PdNi3Si4 (Pm) by LDA → density of states N(E) averaged over approximately EF ± 0.2 eV 0.272 states/eV per atom
orthorhombic tantala (Ta2O5) (Pmmn, no. 59) by PBEsol → electron effective mass m* 0.44 m0
rhombohedral AlBiO3 (R3m, no. 160), biaxial ε∥ = -2%, (0001) plane by PBE → hole eff. mass (directional harmonic avg.) 1.411 m0, E(ε) − E(0) 11.20 meV/atom, average of the two in-plane principal stresses (tension taken as positive) -7.676 GPa
tetragonal Ge2Pd2Sr (I4/mmm, no. 139), external pressure of 8 GPa by WC → density of states N(E) averaged over approximately EF ± 0.2 eV 0.569 states/eV per atom
1T-hafnium disulfide (P-3m1, no. 164) by PBE+D3(BJ) (remark: without LO-TO splitting) → highest Γ-point phonon frequency 333 cm-1; vs measured: highest zone-centre phonon 337.4 cm⁻¹ (1T, single crystal, 300 K, Raman scattering)
B2 MgSc, -0.8% strain applied along the [110] axis by r²SCAN → atomic volume 23.2 Å^3/atom
Ti3Ni3Al2 (Pm) by r²SCAN (remark: doubtful: it includes the strain energy of another functional's geometry) → formation energy -0.41 eV atom⁻¹
hexagonal NaO9Sb3 (P6/mmm, no. 191), biaxial ε∥ = +1%, (0001) plane by PBE → lattice parameter a 7.581 Å, cell parameter along the c axis 3.963 Å, ρ 4.482 g/cm3, mean nearest-neighbour distance 2.042 Å, shortest Na nearest-neighbour distance 2.628 Å, first-shell Na bond distance (max.) 2.628 Å
monoclinic Al3As6GaIn2 (Cm, no. 8), biaxial ε∥ = -1%, (010) plane by PBE → computed smallest direct gap 0.632 eV
CaCuH3 (Pm-3m) by PBEsol → density of states N(E) averaged over approximately EF ± 0.2 eV 0.041 states/eV per atom, Hill-averaged shear modulus GH 51.30 GPa, Hill Young's modulus EH 127.6 GPa, elastic stiffness c11 144.6 GPa, elastic stiffness c12 52.11 GPa, elastic stiffness c44 54.98 GPa
orthorhombic GeSiTi (Fdd2, no. 43), external pressure of 4.5 GPa by PBE → density of states N(E) averaged over approximately EF ± 0.2 eV 0.364 states/eV per atom
orthorhombic Hf2KLuO6 (Amm2, no. 38), external pressure of 15 GPa by PBEsol → electron effective mass m* 0.89 m0
monoclinic ordered In0.5Al0.5N (Cm, no. 8) by PBE → hole eff. mass (directional harmonic avg.) 0.363 m0
trigonal C5MoSi4 (P3m1, no. 156), uniaxially strained by +3% along [0001], zero transverse strain by GFN1-xTB (tight binding) → computed band gap Eg 0.00 eV
cubic cesium hexaiodostannate (Cs2SnI6) (Fm-3m, no. 225) by LDA (remark: without LO-TO splitting) → highest Γ-point phonon frequency 159 cm-1
CuNiSn (I4/mmm) by PBEsol → atomic volume 14.4 Å^3/atom
rhombohedral ordered Sn0.125Ge0.625Si0.25 (R3m, no. 160) by PBE → lattice parameter a 4.092 Å, cell parameter along the c axis 40.28 Å, ρ 4.588 g/cm3, mean nearest-neighbour distance 2.484 Å, shortest Sn nearest-neighbour distance 2.586 Å, first-shell Sn bond distance (max.) 2.620 Å
tetragonal C2Sc3Tl2V3 (P-4m2, no. 115) by r²SCAN (remark: doubtful) → atomic volume 16.4 Å^3/atom
TiMoN2 (P3m1) by PBE → net spin moment 0.05 Bohr magnetons per atom
orthorhombic AuB4Gd3 (Immm, no. 71) by PBE+U → net spin moment 2.76 Bohr magnetons per atom
monoclinic HfS8Sn2Zr (Pm, no. 6) by PBE+D3(BJ) → atomic volume 22.3 Å^3/atom
tetragonal O5SiW (I4mm, no. 107), external pressure of 1.5 GPa by PBE (remark: doubtful) → hole eff. mass (directional harmonic avg.) 1.389 m0
monoclinic Pb3SeTe2 (C2/c, no. 15) by GFN1-xTB (tight binding) → energy relative to the Immm ordering -10.55 meV/atom
orthorhombic GeO8Si2Sn (Cmm2, no. 35) by MACE-MPA-0 (machine-learned potential) → atomic volume 9.5 Å^3/atom
orthorhombic GeLi4P4Si (Amm2, no. 38) by PBEsol → ρ 2.436 g/cm3, mean nearest-neighbour distance 2.376 Å, lattice parameter a 10.23 Å, unit-cell parameter b 3.201 Å, cell parameter along the c axis 10.51 Å, Ge-site bond length averaged over the 7 nearest neighbours 2.794 Å
tetragonal CrO6VY2 (P4/mmm, no. 123), keeping the Nd2VCrO6 lattice by PBE → net spin moment 0.47 Bohr magnetons per atom
rhombohedral antimony triiodide, biaxial ε∥ = +3%, (0001) plane by PBE+D3(BJ) → lattice parameter a 7.608 Å, cell parameter along the c axis 20.09 Å, ρ 4.970 g/cm3, mean nearest-neighbour distance 3.017 Å, shortest Sb nearest-neighbour distance 3.017 Å, first-shell Sb bond distance (max.) 3.079 Å; vs measured: unstrained SbI3 (hR8, R-3): a = 7.47 Å; unstrained SbI3 (hexagonal, R-3): density 4.917 g/cm³ (290 K)
monoclinic SSe3Sn6Te2 (C2/m, no. 12), biaxial ε∥ = +2.4%, (001) plane by PBEsol → E(ε) − E(0) 7.761 meV/atom, average of the two in-plane principal stresses (tension taken as positive) 1.822 GPa
orthorhombic NbSi2Ti (Pmmm, no. 47) by PBE → density of states N(E) averaged over approximately EF ± 0.2 eV 0.579 states/eV per atom, ⟨vF⟩ 4.839 10⁵ m/s
tetragonal ordered Sc0.5Al0.5N (P4/mmm, no. 123) by PBEsol → lattice parameter a 3.037 Å, cell parameter along the c axis 4.315 Å, ρ 4.171 g/cm3, mean nearest-neighbour distance 2.147 Å, shortest Al nearest-neighbour distance 2.147 Å, first-shell Al bond distance (max.) 2.157 Å
monoclinic CN4Ta2V3 (Cm, no. 8), keeping the Ta2Nb3CN4 lattice by r²SCAN+rVV10 → density of states N(E) averaged over approximately EF ± 0.2 eV 0.490 states/eV per atom
orthorhombic Al2As2Ga2PSb (Ama2, no. 40) by GFN1-xTB (tight binding) → atomic volume 23.5 Å^3/atom